Calculated properties

Be2ZnTe3 (010) surface (Cc, monoclinic), 6.1 Å slab; HSE; ionization potential (IP): 5.8 eV
Sc6CN2 (C2/m), (100) surface, 13.7 Å film; HSEsol (remark: doubtful: it includes the strain energy of another functional's geometry); γ_surf: 1.4 J m-2
CdSiN2 (I-42d), Sb substituting for Si, 1 in 8; GGA-PBEsol; ΔE_sub: 5.5 eV
δ-molybdenum mononitride (P63mc, hexagonal), Fe-on-Mo substitution (Fe_Mo) (site 1 of 2), on 1 of 16 sublattice sites; BLYP; density of states N(E) averaged over approximately EF ± 0.4 eV: 0.426 states/eV per atom; spin polarization around the Fermi energy: 1.42 %; net spin magnetization integrated over the cell: 1.895 μB; maximum atom-resolved spin moment: 2.376 μB
InGa4ScN6 (Pmm2, orthorhombic); r²SCAN; orientationally averaged effective hole mass (harmonic average): 0.534 m_0; mixing energy relative to Ga5ScN6 and In5ScN6 in the Pmm2 structure: 14.12 meV per atom
TiCo2Sn (110) surface (P4/mmm, tetragonal), 6.5 Å slab; r²SCAN (remark: doubtful); WF: 4.5 eV
Ca3Ag2Ge4 (010) surface (C2/m, monoclinic), 4.4 Å slab; BEEF-vdW; density of states N(E) averaged over approximately EF ± 0.2 eV: 0.583 states/eV per atom
CoMn (Pm-3m, cubic); GGA-PBEsol; density of states N(E) averaged over approximately EF ± 0.4 eV: 0.887 states/eV per atom; spin polarization around the Fermi energy: 73.10 %; maximum atom-resolved spin moment: 2.732 μB
Cs2NaScH6, (110) film, about 9 Å thick; HSEsol; ionization potential (IP): 5.7 eV
orthorhombic antimony(III) selenide (Pnma, orthorhombic); rev-vdW-DF2; lattice parameter a: 11.90 Å; b lattice parameter: 4.021 Å; unit cell dimension c: 11.44 Å; crystallographic density Dx: 5.832 g/cc; mean NN distance: 2.702 Å; mean interlayer distance: 5.949 Å [experiment: a = 11.775, b = 3.975, c = 11.626 Å (orthorhombic, 300 K, Pnma setting, powder XRD, on the paper's own axes), density 5.81 g/cm³ (orthorhombic, 298 K)]
Zn3Hg4STe6 (Cm, monoclinic); r²SCAN (remark: doubtful: the gap is so narrow that the bands may be inverted); conduction-band effective mass: 0.03 m_0
ScGa2N3 (010) surface (Cmc21, orthorhombic), 8.6 Å slab; HSE; γ_surf: 1.7 J m-2